CdInAlO$_4$(11$\bar{2}$0) surface (space group R3m), film 6.7 angstroms in thickness
functional: DFT-PBE
calculated band gap E$_g$: 1.27 eV

Sb$_2$Te$_3$ (space group R$\bar{3}$m), 2D form, 1-layer slab
functional: DFT-HSE06
calculated band gap E$_g$: 1.02 eV
lab value: bulk Sb2Te3 (rhombohedral, R-3m): band gap = 0.3 eV

SrCaPt$_3$O$_8$ (space group R3m)
functional: vdW-DF-cx
calculated band gap E$_g$: 0.73 eV

Cd$_5$HgS$_3$Te$_2$Se (space group Pm)
functional: DFT-HSE06
calculated band gap E$_g$: 0.89 eV

Ga$_3$Al$_2$As$_5$ (space group Cm)
functional: HSE06@PBE
calculated band gap E$_g$: 1.98 eV
lab value: Al0.40Ga0.60As (alloy, F-43m): band gap = 1.92 eV (film, 296 K, band-edge photoluminescence peak energy, composition by AES)

AgCu$_2$Sn, thin (100)-oriented layer, approximately 9 Å thick, indexed in the ordered unit cell, with Al on the outermost Sn sites
functional: DFT-r2SCAN
calculated band gap E$_g$: 0.00 eV

HInO2 (space group Pmn21)
functional: HSE06@PBE
calculated band gap E$_g$: 3.58 eV
lab value: optical gap = 3.7 eV (at an unstated temperature, by diffuse reflectance, on a powder)

FeCo$_4$ (space group I4/mmm)
functional: DFT-PBE
calculated band gap E$_g$: 0.00 eV

ZrCl (space group R$\bar{3}$m)
functional: DFT-r2SCAN
calculated band gap E$_g$: 0.00 eV

In$_2$TeSe (space group P6$_3$mc), 2D form, N = 3 layers
functional: DFT-HSE06
calculated band gap E$_g$: 1.23 eV

ZrSiO$_4$ (space group I$\bar{4}$m2)
functional: HSE06@PBE
calculated band gap E$_g$: 5.20 eV
lab value: ZrSiO4 (body-centred tetragonal, I41/amd): band gap = 6.5 eV (approximate)

Fe$_2$SeO$_6$ (space group P4$_2$/mnm)
functional: DFT-PBEsol
remark: not the ground state
calculated band gap E$_g$: 0.00 eV

HfZrO4 (space group C2/m), (100) surface, 11.8 Å film
functional: DFT-PBE
remark: doubtful: the cell's symmetry or starting geometry may have kept it from a lower structure
calculated band gap E$_g$: 3.62 eV

HfZrGe$_2$O$_8$ (space group P422)
functional: vdW-DF-cx
calculated band gap E$_g$: 3.60 eV

ZnSiN$_2$ (space group R$\bar{3}$m)
functional: rev-vdW-DF2
calculated band gap E$_g$: 2.10 eV

Ge$_3$Si$_5$ (space group Amm2)
functional: r2SCAN+rVV10
calculated band gap E$_g$: 0.50 eV

B1 CdO(001) surface, film 9.4 angstroms in thickness
functional: DFT-HSE06
calculated band gap E$_g$: 1.03 eV
lab value: CdO (Fm-3m): optical gap = 2.29 eV (polycrystal, direct, Burstein-shifted, electron concentration 0.9 to 1.6e20 cm-3, photocurrent quantum yield spectra)

9R-ZnS (space group R3m)
functional: DFT-HSE06
calculated band gap E$_g$: 3.70 eV
lab value: ZnS (β, F-43m): band gap = 3.54 eV (300 K)

GaS (space group R$\bar{3}$m), 2D form, 1-layer slab
functional: DFT (LDA)
calculated band gap E$_g$: 2.18 eV
lab value: GaS (3-layer polytype, R-3m): band gap = 2.55 eV (film, room-temperature photoluminescence)

MoCrAl(110) surface (space group I4mm), film 4.3 angstroms in thickness
functional: DFT-PBEsol
remark: doubtful
calculated band gap E$_g$: 0.00 eV

bcc Mo(110) surface, film 20.1 angstroms in thickness
functional: optB86b-vdW
calculated band gap E$_g$: 0.00 eV
lab value: bulk Mo (Im-3m): band gap = 0 eV (a metal, no gap)

ferroelectric LiTaO$_3$ (space group R3c)
functional: PBE0@PBE
calculated band gap E$_g$: 6.27 eV
lab value: band gap = 4.7 eV

monoclinic NaOH(010) surface, film 6.7 angstroms in thickness
functional: HSE06@PBE
calculated band gap E$_g$: 4.25 eV

alpha-SnO (space group P4/nmm), sheet, 4 layers
functional: DFT (LDA)
calculated band gap E$_g$: 0.34 eV
lab value: SnO (P4/nmm): optical gap = 4.2 eV (nanostructure, 1 layer, electron energy-loss onset)